Calculated properties

LuGa3O6 (Cm) was studied in DFT-PBE (remark: doubtful), where its hole mass (harmonic mean over directions) equals 1.464 m_e.
cubic aluminum monophosphide (+3.38% shear, axes [110] and [001]) was studied in DFT (LDA) (remark: without LO-TO splitting), where its highest zone-center phonon equals 444 cm-1. Measurements on unstrained AlP (zincblende, F-43m) find a zone-centre TO phonon of 54.5 meV, or 440 cm⁻¹.
Hf2SiGe (C2/m) was studied in DFT-r2SCAN, where its density equals 10.52 g/cm³, its mean distance to the nearest neighbour equals 2.695 Å, its lattice constant a equals 4.929 Å, its lattice constant b equals 3.888 Å, its lattice constant c equals 7.541 Å and its β of the conventional cell equals 90.21 °.
B1 barium monosulfide (+2% axial strain in the [110] direction) was studied in DFT-r2SCAN, where its volume equals 33.7 Å³/atom. Experimentally, unstrained BaS (Fm-3m) has a volume of 32.58 Å³/atom (diffraction).
Within PBE0@PBE, GeSi2 (Imma) (at 6 GPa) is found to have a theoretical smallest direct gap of 2.094 eV.
CoPd (#221) was studied in DFT-r2SCAN, where its density of states within about 0.2 eV of the Fermi level equals 0.746 states/eV per atom, its mean Fermi velocity equals 4.096 10⁵ m/s, its spin polarisation near the Fermi level equals -77.25 % and its largest spin moment on one atom equals 2.187 μB. In the lab, Co0.5Pd0.5 (alloy, Fm-3m) shows an ordered moment of 1.97 μB (for Co, magnetic diffuse neutron scattering).
Ag3Au5 (#139) (-1% (110) biaxial strain) was studied in DFT-PBEsol, where its volume equals 16.7 Å³/atom.
ordered Ge0.5Si2.5N4 (#6) (+0.75% (001) biaxial strain) was studied in DFT-PBE, where its longest distance from Si to its first shell of neighbours equals 1.775 Å and its strain normal to the (001) plane equals -0.526 %.
Within PET-MAD-S 1.6+D3(BJ) (machine-learned potential), GaAl2As3 (#156) (-1.2% (0001) biaxial strain) is found to have a volume of 22.1 Å³/atom.
Mg2STe (P3m1) (-1% biaxial strain in the (11-20) plane) was studied in DFT-PBEsol (remark: without LO-TO splitting), where its highest zone-center phonon equals 349 cm-1.
Within revPBE, an isolated sheet of tungsten(IV) sulfide (strained -1% along both in-plane axes) is found to have an ionization potential of 5.58 eV.
yttrium hafnate pyrochlore (-2% axial strain in the [001] direction) was studied in DFT-r2SCAN, where its theoretical smallest direct gap equals 3.750 eV.
Within revPBE, CsSnI2Br (#123) (biaxially strained by +2.4% in the (001) plane, cell otherwise fixed) (remark: doubtful) is found to have an energy relative to the unstrained cell of 6.491 meV/atom.
Ta3VS10 (#25) (at a pressure of 1 GPa) was studied in DFT-PBE, where its lattice constant a equals 4.602 Å, its lattice constant b equals 8.813 Å, its lattice constant c equals 7.540 Å, its density equals 4.965 g/cm³, its mean distance to the nearest neighbour equals 2.312 Å and its shortest distance from Ta to its first shell of neighbours equals 2.245 Å.
Within DFT-PBEsol, KRbAu2O4 (#38) (-1% (001) biaxial strain) is found to have a lattice constant c of 12.13 Å, a density of 5.947 g/cm³, a shortest distance from Rb to its first shell of neighbours of 2.730 Å, a longest distance from Rb to its first shell of neighbours of 2.892 Å and a strain normal to the (001) plane of 0.784 %.
NaCrSe2 (R-3m) (+1.5% uniaxial strain along [1-100]) was studied in DFT (LDA), where its largest spin moment on one atom equals 3.329 μB. When unstrained NaCrSe2 (R-3m) is measured, the ordered moment is 2.36 μB (for Cr, powder neutron diffraction).
Within DFT-PBE, HfSiC2 (#186) (biaxially strained by +1.6% in the (0001) plane, cell otherwise fixed) (remark: doubtful) is found to have a hole mass (harmonic mean over directions) of 1.311 m_e.
Fe4Co2PtNi (#38) was studied in EAM (force field) (remark: doubtful: it relaxed to a cell whose proportions differ from the given one's by over 8%), where its bulk modulus equals 198 GPa.
magnesium zirconium trioxide (#99) was studied in DFT-PBE (remark: doubtful), where its hole mass (harmonic mean over directions) equals 1.607 m_e.
Within DFT-PBEsol, Pb2Se2VO8Cl (P21) (remark: doubtful) is found to have a hole mass (harmonic mean over directions) of 5.362 m_e.
TiSnSe4 (#156) (+1.5% axial strain in the [0001] direction) was studied in PBE+D3(BJ), where its theoretical band gap equals 0.00 eV.
Within MACE-MPA-0 (machine-learned potential), CuAl7 (C2/m) is found to have a volume of 15.8 Å³/atom.
VSn2S6 (#164) (+1.5% axial strain in the [0001] direction) was studied in DFT (LDA), where its theoretical band gap equals 0.00 eV.
Within DFT-PBEsol, KLaZr2O6 (#38) is found to have a lowest optical phonon at the zone centre (negative if imaginary) of -27.52 cm⁻¹.
BiRuO3 (R3c) was studied in LAK (remark: doubtful: it includes the strain energy of another functional's geometry), where its formation energy equals -1.17 eV/atom.
Within RPBE, CoTa2O6 (P42/mnm) (-0.75% uniaxial strain along [100]) is found to have a magnetic moment of 0.33 μB/atom.
Within PET-OMat-S+D3(BJ) (machine-learned potential), monoclinic InSe (C2/m) (remark: without LO-TO splitting) is found to have a highest zone-center phonon of 209 cm-1. Measurements on InSe (gamma (layered), R3m) find a highest zone-centre phonon of 227 cm⁻¹ (Raman).
Au4InSn (#5) (biaxially strained by +1.6% in the (001) plane, cell otherwise fixed) was studied in DFT-PBEsol, where its mean distance to the nearest neighbour equals 2.878 Å, its shortest distance from Au to its first shell of neighbours equals 2.876 Å and its longest distance from Au to its first shell of neighbours equals 3.524 Å.
Within PBE+D3(BJ), Li2AuSb (#216) is found to have a lowest optical phonon at the zone centre (negative if imaginary) of 101.2 cm⁻¹.
GeSn2N4 (#6) was studied in MACE-MPA-0 (machine-learned potential), where its elastic Debye temperature equals 341.5 K.
Ag2InAlSe4 (C2) was studied in DFT-PBEsol, where its theoretical band gap equals 0.45 eV.
Within RPBE, NiPtTe2 (#164) (using the PdPtTe2 cell parameters) is found to have a density of states within about 0.2 eV of the Fermi level of 0.683 states/eV per atom and a mean Fermi velocity of 4.682 10⁵ m/s.